Compound & Symmetry & System & Functional & Remark & Result & measured \\
\hline
SrLaAsSe & #160 & phosphorus substitutional on selenium ($\mathrm{P_{Se}}$), on 1 of 7 sublattice sites & r2SCAN & - & lattice constant a 4.417 Å; lattice constant c 21.65 Å; mean distance from the doped site to its 6 nearest neighbours 3.101 Å; change in volume per atom -0.404 % & - \\
BiSb2GaTe6 & P1 & sheet, 1 layer & v2-sregTM & doubtful & electron affinity 4.56 eV & - \\
Sr$_{4}$Ca$_{2}$Pt$_{3}$Li$_{3}$ & #1 & - & r2SCAN & - & energy of formation -0.53 eV per atom & - \\
EuCdPb & #186 & (11-20)-oriented surface, film thickness 5.0 Å & HSEsol & doubtful & calculated band gap 0.34 eV & - \\
CsAgCdTe$_{2}$ & #119 & - & PBEsol & without LO-TO splitting & top optical phonon 142 cm⁻¹ & - \\
PtTeSeS$_{3}$ & #2 & - & HSE06 & doubtful: it includes the strain energy of another functional's geometry & energy of mixing from PtTeSe4 and PtTeS4 in the C2/m structure -1.556 meV/atom & - \\
MnFe$_{7}$ & #65 & (010)-oriented surface, film thickness 7.9 Å & PBEsol & - & net moment 2.15 μB per atom & - \\
Sc$_{3}$Ir$_{2}$In$_{3}$ & #189 & (10-10)-oriented surface, film thickness 6.4 Å & r2SCAN & - & density of states within about 0.2 eV of the Fermi level 0.748 states/eV per atom & - \\
Hf$_{4}$CN$_{3}$ & #164 & (10-10)-oriented surface, film thickness 5.5 Å & r2SCAN & - & calculated band gap 0.00 eV & - \\
MgZn$_{2}$N$_{2}$ & #164 & (11-20)-oriented surface, film thickness 5.0 Å & r2SCAN+D3(BJ) & - & electron affinity 4.83 eV & - \\
Zr$_{7}$CN$_{6}$ & #12 & neutral nitrogen vacancy ($\mathrm{V_{N}}$) (site 2 of 3), 42-site supercell & HSE06 & - & density of states within about 0.4 eV of the Fermi level 0.272 states/eV per atom & - \\
ordered CaAg$_{2}$Sn$_{0.5}$Ge$_{1.5}$ & #38 & - & PET-OMat-S (machine-learned potential) & - & volume 22.1 Å³ per atom & - \\
tin disulfide & #141 & carbon substitutional on sulfur ($\mathrm{C_{S}}$), on 1 of 16 sublattice sites & r2SCAN+rVV10 & - & substitution energy 5.51 eV & - \\
Hf$_{2}$VS$_{3}$Se$_{3}$ & #8 & ultrathin sheet, 1 ML & HSE12s & - & largest spin moment on one atom 1.831 μB & - \\
Ti$_{5}$NbAl$_{2}$C$_{4}$ & #164 & - & vdW-DF2 & - & density of states within about 0.4 eV of the Fermi level 0.370 states/eV per atom & - \\
YMn7O12 & Im-3 & - & r2SCAN & not the ground state & lattice constant a 7.403 Å & - \\
HfCoSi$_{3}$ & #65 & (010)-oriented surface, film thickness 10.2 Å & r2SCAN & - & mean distance to the nearest neighbour 2.304 Å; distance between the film's outermost nuclei 7.959 Å; shortest distance between two atoms 2.137 Å & - \\
RbLiPbCl$_{6}$ & #149 & - & HSEsol & - & calculated band gap 3.02 eV & - \\
ZrPtSSe$_{3}$ & #6 & ultrathin sheet, 1 ML & r2SCAN+D3(BJ) & - & mean electron mass 0.41 electron masses & - \\
Sc6Zn5Si & Cmmm & neutral Sc-on-Zn antisite (site 2 of 3), 36-atom cell & vdW-DF-cx & - & density of states within about 0.4 eV of the Fermi level 0.853 states/eV per atom & - \\
monoclinic AlNbO4 & C2/m & Au substituting for Nb, 1 in 6 & PBEsol & - & calculated gap between filled and empty levels 0.915 eV & - \\
TiWN$_{2}$ & #156 & oxygen substitutional on nitrogen ($\mathrm{O_{N}}$) (next to 1 Ti and 3 W), doped with 25% oxygen & PBEsol+SOC & - & density of states within about 0.4 eV of the Fermi level 0.528 states/eV per atom & - \\
Cu3Nb2O8 & P-1 & (010) surface, 14.4 Å film & HSE06 & not the ground state & calculated band gap 0.54 eV & Cu3Nb2O8 (P-1): band gap = 2.5 eV (film, 145 nm, 295 K, UV-vis absorption edge) \\
MgCu$_{8}$In$_{3}$ & #156 & neutral indium vacancy ($\mathrm{V_{In}}$) (next to 12 Cu, 3 In and 1 Mg), 36-site supercell & N12 & - & density of states within about 0.4 eV of the Fermi level 0.315 states/eV per atom & - \\
TaW2Mo & - & (010) film, about 11 Å thick (on the ordered crystal's own axes), with Nb for the outermost Mo & PBEsol & - & mean distance to the nearest neighbour 2.712 Å; height between the outermost atoms 9.022 Å; distance from a replaced site to the nearest atom of the rest of the film 2.750 Å & - \\
Ta3Sn & P4/mmm & - & HSE06 & - & density of states within about 0.4 eV of the Fermi level 0.565 states/eV per atom & - \\
NiPbF6 & R-3 & - & HSE06 & - & net moment 0.25 μB per atom & - \\
Nb$_{4}$CoRh$_{3}$ & #42 & - & SevenNet-l3i5 (machine-learned potential) & - & highest zone-centre vibration of the computed cell 196.3 cm⁻¹ & - \\
ScAg$_{3}$AsPO$_{8}$ & #8 & - & rSCAN & doubtful: it includes the strain energy of another functional's geometry & energy of formation -1.72 eV per atom & - \\
chalcopyrite copper gallium telluride & #122 & zirconium substitutional on gallium ($\mathrm{Zr_{Ga}}$), on 1 of 8 sublattice sites & PBEsol & - & net spin moment of the cell 0.927 μB; largest spin moment on one atom 0.443 μB & - \\
ZrMoS$_{4}$ & #164 & neutral sulfur vacancy ($\mathrm{V_{S}}$) (site 3 of 4), pure-element reservoirs, 48-atom supercell & MS1 & doubtful: it includes the strain energy of another functional's geometry & defect formation energy 3.32 eV & - \\
Sc3Zr & P4/mmm & - & HSE06 & doubtful: it includes the strain energy of another functional's geometry & energy of formation 0.05 eV per atom & - \\